Simulation summary

Cd₄Te₃S [Pmm2] by r²SCAN+rVV10 -> mass density 5.62 g cm⁻³, decomposition energy ΔEd (compound minus competing phases) 21 meV atom⁻¹, cohesive energy (E_coh) 2.55 eV per atom
crystal of GaP with zinc doping of 10^17 per cm³, thermally annealed at 475 °C following 500 °C growth at anion share 0.7 under hydrogen at 10^−1 bar by r²SCAN -> common logarithm of the number of holes per cubic centimeter 16.98, dopant supersaturation -0.618 eV
Ru₂ZrEr [Fm3̄m], (110)-oriented surface by RPBE -> energy of nitrogen adsorption with the revised Perdew–Burke–Ernzerhof (RPBE) functional -1.20 eV
AlMoSi [P3₂12], Hᵢ center by r2SCAN -> binding energy Eb of one inserted H atom -0.27 eV, effective volume of one added hydrogen atom 2.7 Å^3, net spin moment change of the simulation cell after inserting one hydrogen atom 0.00 Bohr magnetons
potassium hexafluorotitanate [P3̄m1] by DD-r²SCANH -> bandgap difference (lowest direct − fundamental, DD-r2SCANH) 0.00 eV
Co₃LiO₆ [C2/m] by r²SCAN+U -> V/N 10 Å³ per atom
TlCu₂YP₂ [P3̄m1] by r2SCAN -> formation enthalpy -0.7 eV per atom
Pd₃Sc₄ [I4/mmm], Hᵢ center by r2SCAN -> binding energy Eb of one inserted H atom 1.10 eV, effective volume of one added hydrogen atom 1.3 Å^3, net spin moment change of the simulation cell after inserting one hydrogen atom 0.94 Bohr magnetons
trinickel boride [Pnma] by r2SCAN -> formation enthalpy -0.2 eV per atom; vs measured: formation enthalpy = -88.9 kJ/mol (orthorhombic, 298 K)
CuYS₂ [Pnma] by r²SCAN+rVV10 -> formation enthalpy -1.6 eV per atom
AlZrPt₂ [Fm3̄m] by r2SCAN -> mass density 12.56 g cm⁻³, decomposition energy ΔEd (compound minus competing phases) 187 meV atom⁻¹, cohesive energy (E_coh) 6.21 eV per atom, D(EF) 0.53 per eV per atom
Ca₃Si₄ [P4̄m2] by r2SCAN -> calculated band gap 0.0 eV; vs measured: Ca3Si4 (P63/m): band gap = 0.63 eV (indirect; film composition close to Ca3Si4)
calcium peroxide [I4/mmm] by r²SCAN+rVV10 -> magnetization M 0.0 μB/atom
Ba3(PO4)2 [R-3m] by r2SCAN -> mass density 5.22 g cm⁻³, decomposition energy ΔEd (compound minus competing phases) -144 meV atom⁻¹, cohesive energy (E_coh) 5.89 eV per atom; vs measured: density = 5.25 g/cm³
BeSiAsI [P3̄m1] by HSE06+D3 -> magnetization M 0.0 μB/atom
MoNi2As3 [P-6m2] by r2SCAN -> mass density 8.17 g cm⁻³, decomposition energy ΔEd (compound minus competing phases) 11 meV atom⁻¹, cohesive energy (E_coh) 4.22 eV per atom, D(EF) 0.37 per eV per atom
Al₂CuMg [Cmcm] by r2SCAN -> V/N 16 Å³ per atom; vs measured: volume = 16.55 Å³/atom (diffraction)
Sn₂Au₁₀Ba₅Cs₃ [R3̄m] by PBE -> mass density 7.17 g cm⁻³, decomposition energy ΔEd (compound minus competing phases) 29 meV atom⁻¹, cohesive energy (E_coh) 3.02 eV per atom, D(EF) 0.63 per eV per atom
Ca₂PCl [C2/c] by r²SCAN+rVV10 -> mass density 2.46 g cm⁻³, decomposition energy ΔEd (compound minus competing phases) -29 meV atom⁻¹, cohesive energy (E_coh) 4.30 eV per atom
PtPdCsS₃ [C2/m] by r²SCAN+rVV10 -> magnetization M 0.0 μB/atom
hexagonal GaInO₃ [P6₃/mmc] by vdW-DF-cx -> V/N 12 Å³ per atom; vs measured: volume = 11.42 Å³/atom (diffraction)
PtK [Cmcm], (110)-oriented surface by PBE -> E_surf 0.3 J/m2
InP on GaAs at +2.5% strain, cation first by PBEsol -> barrier strain magnitude 1.30 %
Si: the Si(001) surface with 1 B, 2 P and 2 H added, and 2 Si removed, structure c53857 by PBEsol -> energy relative to the starting structure -0.41 eV